Computed values

Formula & Space group & Case & Functional & Remark & Result & expt. \\
\hline
aluminium fluoride & Pm-3m, cubic & ε_[001] = +3%, uniaxial & SCAN & - & applied uniaxial stress (σ > 0 for tension) 8.712 GPa & - \\
Cl3 I3 Na2 Pb2 & P-4m2, tetragonal & under an applied pressure of 2 GPa & DFT (LDA) & - & CBM effective mass 0.32 m_0 & - \\
Nb1 Ta1 Te5 & Pm, monoclinic & under an applied pressure of 6 GPa & DFT-PBE & - & maximum distance from Ta to its first-shell neighbors 2.786 Å; relative volume change -12.93 % & - \\
MgAl2TiO6 & P4/mmm & - & SCAN & - & computed E_g 0.6 eV & - \\
ZrMoCN & P3m1 & - & DFT-r2SCAN & - & heat of formation -0.5 eV atom⁻¹ & - \\
As2 Cu4 Li1 P1 & P4/mmm, tetragonal & - & PET-OMAD-S (machine-learned potential) & - & heat of formation 0.0 eV atom⁻¹ & - \\
double perovskite Cs2AgSbCl6 & Fm-3m & -3% uniaxial strain along [001], other dimensions held & DFT-PBEsol & - & computed lowest direct bandgap 2.254 eV & - \\
In3GaP4 & P-4m2 & -1.6% biaxial strain in the (001) plane & HSE06@PBE & - & computed E_g 1.4 eV & In0.75Ga0.25P (P63mc): band gap = 1.6 eV (nanostructure, 10 K, photoluminescence assigned to band-to-band emission) \\
FeCo3 & P-3m1 & P-3m1 order with 25% unlike pairs & DFT (LDA) & - & average DOS within approximately ±0.4 eV of the Fermi level 1.081 states/eV per atom; near-E_F spin polarization -61.64 %; largest local spin magnetic moment μ_spin 2.536 Bohr magnetons & - \\
platinum silicide & F-43m, cubic & under an applied pressure of 12 GPa & RPBE & without LO-TO splitting & ω_max(Γ) 396 cm-1 & - \\
Li2H2SbCl & Pm & at 5 GPa & PET-OMat-S (machine-learned potential) & - & volume 14 Å3/atom & - \\
Mo1 S2 Se2 W1 & P3m1, trigonal & (0001) biaxial strain, ε = -2.4% & GFN1-xTB (tight binding) & doubtful: it relaxed to a cell whose proportions differ from the given one's by over 8% & volume 17 Å3/atom & - \\
ZrTi2N3 & P2/m & +1.2% uniaxial strain along [010] & DFT-PBEsol & - & maximum distance from Ti to its first-shell neighbors 2.209 Å; mean transverse normal strain -0.307 % & - \\
Ti1 W3 & P2/m, monoclinic & uniaxial ε_[001] = +1.5%, ε_⊥ = 0 & DFT (LDA) & - & average DOS within approximately ±0.2 eV of the Fermi level 0.872 states/eV per atom; E(ε) − E(0) 3.886 meV atom⁻¹; applied uniaxial stress (σ > 0 for tension) 5.807 GPa & - \\
AuNiPdSn & P3m1 & - & DFT-r2SCAN & doubtful: the k-mesh, or the interpolation on it, may be too coarse & average DOS within approximately ±0.2 eV of the Fermi level 0.454 states/eV per atom & - \\
Mg1 O6 Zn5 & P3m1, trigonal & under biaxial strain of +2% in the (0001) plane, other dimensions fixed & DFT-PBE & - & average nearest-neighbor distance 2.028 Å; distance from magnesium to the closest atom in its first coordination shell 2.017 Å; maximum distance from Mg to its first-shell neighbors 2.022 Å & - \\
Ge1 Se3 Sn2 & P-3m1, trigonal & (0001) biaxial strain, ε = -1.5% & DFT-HSE06 & doubtful: the step to a band edge, which was taken from another method's bands, may not hold here & computed E_g 0.0 eV & - \\
Al1 N3 Sc1 Y1 & I4mm, tetragonal & under an applied pressure of 9 GPa & DFT-PBEsol & - & volume 11 Å3/atom & - \\
Hf2Y & R-3m & on the lattice of Lu2Y & DFT-PBE & - & computed E_g 0.0 eV & - \\
Al1 As4 In3 & P-43m, cubic & with the lattice vectors of AlIn3P4 & PET-OMat-S (machine-learned potential) & without LO-TO splitting & ω_max(Γ) 368 cm-1 & - \\
alpha-copper(I) tetrachloroaluminate & - & applied [001]–[110] shear of +1.5% & DFT-r2SCAN & - & CBM effective mass 0.41 m_0 & - \\
La2 Ni1 O6 Si1 & P4/mmm, tetragonal & - & MACE-MPA-0 (machine-learned potential) & not the ground state & volume 11 Å3/atom & - \\
Br1 I1 Ni1 & - & atomically thin sheet, in-plane strain: +4%, biaxial & DFT-PBEsol & doubtful & ionization potential 5.3 eV & - \\
CuSn4AuBi4 & C2 & +2.4% biaxial strain in the (001) plane & SevenNet-0 (machine-learned potential) & - & E(ε) − E(0) 4.716 meV atom⁻¹; direction-averaged in-plane stress σ_ip (positive for tension) 1.098 GPa & - \\